First-principles data

compound  space group  case  method  remark  result  observed
Al2SrSi2  P-3m1, #164  -  PBE  -  energy of formation -0.30 eV/atom  -
In3AlN4  P3m1  -  r²SCANh  -  calculated smallest direct gap 1.244 eV  -
Pd2SrP2  I4/mmm, #139  -  PET-OMAD-S (machine-learned potential)  -  volume 17.2 Å³/atom  volume = 17.48 Å³/atom (diffraction)
YAgSn  P63mc  -  PBE  -  density of states within about 0.2 eV of the Fermi level 0.167 states/eV per atom  -
B2 AuY  -  -  PBEsol  -  elastic constant C44 37.60 GPa; Poisson's ratio (Hill average) 0.348; longitudinal speed of sound in a polycrystal 3.627 km/s; transverse speed of sound in a polycrystal 1.752 km/s; elastic Debye temperature 208.3 K  -
GaSc2N3  P-3m1, #164  -  HSE06  -  calculated band gap 1.88 eV  -
HgCs2O2  I4/mmm, #139  -  PBE0@PBE  -  calculated band gap 4.43 eV  -
wurtzite ZnS  -  -  PBEsol  -  shear modulus (Hill average) 34.01 GPa; Young's modulus (Hill average) 89.24 GPa; elastic constant C11 126.7 GPa; elastic constant C12 60.15 GPa; elastic constant C13 46.74 GPa  shear modulus = 33.3 GPa (single crystal), Young's modulus = 87.3 GPa (single crystal), C11 = 131.2 GPa, C12 = 66.3 GPa, C13 = 50.9 GPa
ordered W0.5Mo0.5N  P3m1, #156  -  PET-OMat-S (machine-learned potential)  -  bulk modulus 277 GPa  -
diamond-cubic Ge  Fd-3m  at 6 GPa  GFN1-xTB (tight binding)  -  volume 22.7 Å³/atom  Ge (Fd-3m) at ambient pressure: volume = 22.64 Å³/atom (298 K, diffraction)
In2AlP2As  I-4m2, #119  -  PET-OMAD-S (machine-learned potential)  doubtful  mean lattice thermal conductivity at 300 K 17.20 W/(m K); lattice thermal conductivity across the c axis at 300 K 19.62 W/(m K); mean lattice thermal conductivity at 300 K with a single isotope of each element 17.23 W/(m K)  -
LaI3  P63/m  -  PBE  -  volume 41.4 Å³/atom  -
rhombohedral Sb  -  -0.75% biaxial strain in the (10-10) plane  PBEsol  doubtful  Drude plasma energy (mean over directions) 2.578 eV; resistivity times mean free path, ρλ (mean over directions) 76.31 10⁻¹⁶ Ω m²  -
Ru2YSi2  I4/mmm, #139  -  PBEsol  -  phonon-limited resistivity at 300 K 15.2 μΩ cm  -
ordered Cd0.5Zn0.5S0.5Se0.5  P3m1, #156  -  LDA  -  shear modulus (Hill average) 23.03 GPa; Young's modulus (Hill average) 62.00 GPa; elastic constant C11 93.37 GPa; elastic constant C12 50.67 GPa; elastic constant C13 47.10 GPa  -
cristobalite-type BAsO4  I-4, #82  at 3 GPa  r2SCAN  doubtful  hole mass (harmonic mean over directions) 2.193 m_e  -
NbIr  P4/mmm  -  PBEsol  -  energy of formation -0.53 eV/atom  -
Al2PAs  R-3m  -  r2SCAN  without LO-TO splitting  top optical phonon 332 cm-1  -
ZrTi2C3  I4/mmm, #139  -  PET-OMAD-S (machine-learned potential)  without LO-TO splitting  top optical phonon 675 cm-1  -
Mg2BaSb2  P-3m1, #164  -  LAK  -  mean electron mass 0.36 m_e  -
cubic BSb  -  -  LDA  -  volume 17.5 Å³/atom  -
NbRuSi2  I-4m2  -  PET-OMat-S (machine-learned potential)  -  volume 14.5 Å³/atom  -
CuCaP  P63/mmc, #194  -  PBE  doubtful  density of states within about 0.2 eV of the Fermi level 0.097 states/eV per atom  -
BaSrF4  P4/mmm  -  PBEsol  -  transverse speed of sound in a polycrystal 2.495 km/s; elastic Debye temperature 319.5 K  -
zinc-blende BP  F-43m  at 4 GPa  GFN1-xTB (tight binding)  -  mean electron mass 0.51 m_e  BP (zincblende, F-43m) at ambient pressure: electron mass = 0.67 m_e (300 K)
cubic Li3Sb  -  -  PBEsol  -  hole mass (harmonic mean over directions) 0.277 m_e  -
LaSn2Pb  P4/mmm  -  PBEsol  -  density 8.827 g/cm³; mean distance to the nearest neighbour 3.383 Å; lattice constant a 4.797 Å; lattice constant c 4.770 Å; mean distance from Pb to its 12 nearest neighbours 3.386 Å; mean distance from Sn to its 12 nearest neighbours 3.386 Å  -
ordered Zr0.75Hf0.25N  Cmmm, #65  on the lattice of Zr3TiN4  r2SCAN  -  density of states within about 0.2 eV of the Fermi level 0.311 states/eV per atom  -
K2Te  Fm-3m, #225  -  optB88-vdW  -  calculated smallest direct gap 2.184 eV  -
half-Heusler CoTiSb  -  +2.4% biaxial strain in the (001) plane, other dimensions held  LDA  doubtful  mean electron mass 2.34 m_e  -
zinc-blende AlP  -  -  PBEsol  -  volume 20.4 Å³/atom  -
B2NAs  P-4m2, #115  +3% uniaxial strain along [110], other dimensions held  PBE  -  energy relative to the unstrained cell 9.775 meV/atom; uniaxial stress, positive in tension 10.69 GPa  -